Within r²SCAN+rVV10, MgPtS₂ (C2/m, no. 12) is found to have a mean atomic volume of 18.3 Å³ per atom.

NbNi₃Zn₂Sb₃ (Imm2, no. 44) was studied in PBE, where its total magnetic moment per atom equals 0.00 μ_B/atom.

Within r²SCAN+rVV10, TlFe₅Te₈ (P2, no. 3) (remark: the magnetic order is undecided) is found to have a total magnetic moment per atom of 0.35 μ_B/atom.

Within r²SCAN+rVV10, AgSbS₂ (Fdd2, no. 43) is found to have a ΔE_f of -0.24 eV per atom. In experiments on AgSbS2 (phase not stated), the formation enthalpy is -103 kJ/mol (298 K, EMF).

TaIrSn (F4̄3m, no. 216) was studied in r²SCAN, where its ρ equals 13.76 g/cc, its energy above the convex hull of competing phases equals -181 meV per atom and its E_coh per atom equals 6.69 eV per atom.

LiZn₂AlTe₄ (I4̄2m, no. 121) was studied in LDA, where its ρ equals 5.10 g/cc.

NaLaS₂ (R3̄m, no. 166) was studied in r²SCAN+rVV10, where its mean atomic volume equals 25.6 Å³ per atom.

Within r²SCAN, Mn2Pd2SbTe (P-4m2) is found to have a ρ of 7.76 g/cc, an energy above the convex hull of competing phases of 43 meV per atom, an E_coh per atom of 3.72 eV per atom and a total density of states (TDOS) at E_F of 0.19 per eV per atom.

Within r²SCAN+U, K₂NaCrF₆ (P4/mmm, no. 123) is found to have a max. atomic moment of 2.37 μ_B, a J_s of 0.00 T and a lowest energy among non-FM spin configurations, referenced to FM of -6 meV per magnetic atom.

CrMoCl6 (P-31m) was studied in r²SCAN+U, where its theoretical electronic band gap equals 2.50 eV.

CrVO₄ (Cc, no. 9) was studied in r²SCAN+rVV10, where its total magnetic moment per atom equals 0.50 μ_B/atom.

Within r²SCAN, RbCdP₇ (P321, no. 150) is found to have a ρ of 2.66 g/cc, an energy above the convex hull of competing phases of 29 meV per atom and an E_coh per atom of 3.09 eV per atom.

thiospinel MnSc₂S₄ was studied in r²SCAN+rVV10, where its ΔE_f equals -1.91 eV per atom.

Nb₃N₅ (C2/m, no. 12) was studied in r²SCAN, where its ΔE_f equals -1.00 eV per atom.

Within PBE, CrN (Pm-3m) is found to have a ρ of 5.91 g/cc, an E_coh per atom of 4.94 eV per atom and a total density of states (TDOS) at E_F of 0.69 per eV per atom. Measurements on CrN (NaCl type, Fm-3m) find a cohesive energy of 5.14 eV per atom. Measurements on CrN (cubic, Fm-3m) find a density of 6.14 g/cm³ (theoretical).

Within r²SCAN+U, Ba₂CoO₄ (P2₁/c, no. 14) is found to have a ΔE_f of -2.26 eV per atom.

Ca₂Au₃In (R3̄m, no. 166) was studied in r²SCAN, where its total magnetic moment per atom equals 0.00 μ_B/atom.

NaO₃ (Imm2, no. 44) was studied in PBE, where its mean atomic volume equals 14.3 Å³ per atom. Experiment gives NaO3 (Imm2) a volume of 13.33 Å³/atom (diffraction).

Within r²SCAN, AsSeS (I2₁2₁2₁, no. 24) is found to have a total magnetic moment per atom of 0.00 μ_B/atom.

Within PBE+U, AgCoF₅ (C2/c, no. 15) is found to have a total magnetic moment per atom of 0.00 μ_B/atom.

Within r²SCAN+U, FeThI4Cl2 (C2/m) is found to have a total magnetic moment per atom of 0.00 μ_B/atom.

W2Ni2BeB (Pmn21) was studied in r²SCAN, where its theoretical electronic band gap equals 0.00 eV.

NbBr3F2 (I-4) was studied in r²SCAN+rVV10, where its theoretical lowest direct bandgap equals 2.26 eV.

Within r²SCAN, CsAlTiO₄ (F4̄3m, no. 216) is found to have a ΔE_f of -3.07 eV per atom.